[DFT-PBEsol] MoHfN₂ [P3m1], Zr_Hf center, sublattice concentration 1/9: unit-cell parameter a = 2.976 angstrom, c-axis lattice parameter = 5.503 angstrom, average distance from the impurity site to the 6 nearest atoms = 2.275 angstrom, relative variation of the volume per atom = 0.186 %
[DFT-r2SCAN] CSi₃ [P3m1]: unit-cell parameter a = 3.405 angstrom, c-axis lattice parameter = 5.864 angstrom
[DFT-PBEsol] AlGaO₃ [R3̄]: unit-cell parameter a = 4.886 angstrom, c-axis lattice parameter = 13.26 angstrom
[PBE+D3(BJ)] ReMnS₄ [P1̄]: unit-cell parameter a = 6.175 angstrom, length of lattice vector b = 6.216 angstrom, c-axis lattice parameter = 6.332 angstrom, D_calc = 6.074 g cm⁻³, average nearest-neighbor distance ⟨dNN⟩ = 2.285 angstrom, average interlayer spacing = 5.870 angstrom
[DFT-PBEsol] ordered In₀.₂₅Ga₀.₇₅N [Pm], Si_Ga center (site 3 of 3), Si doping level: 8.33%: unit-cell parameter a = 5.338 angstrom, length of lattice vector b = 3.249 angstrom, c-axis lattice parameter = 5.669 angstrom, average distance from the impurity site to the 4 nearest atoms = 1.794 angstrom, relative variation of the volume per atom = -0.306 %
[r2SCAN+D3(BJ)] BiTeI (bismuth tellurium iodide) [P3m1]: unit-cell parameter a = 4.362 angstrom, c-axis lattice parameter = 7.017 angstrom [expt.: a = 4.339, c = 6.854 Å (hexagonal layered polar ambient-pressure phase, x-ray diffraction)]
[DFT-PBEsol] Zr2Ti2VN5 [Imm2]: unit-cell parameter a = 3.065 angstrom, length of lattice vector b = 4.361 angstrom, c-axis lattice parameter = 15.29 angstrom, D_calc = 6.486 g cm⁻³, average nearest-neighbor distance ⟨dNN⟩ = 2.131 angstrom, shortest interatomic distance d_min = 2.067 angstrom
[DFT-PBEsol] Nb₂SrBa₃O₉ [P3̄m1]: unit-cell parameter a = 5.928 angstrom, c-axis lattice parameter = 7.647 angstrom, D_calc = 5.918 g cm⁻³, average nearest-neighbor distance ⟨dNN⟩ = 2.166 angstrom, average distance from Nb to its 6 nearest neighbors = 2.015 angstrom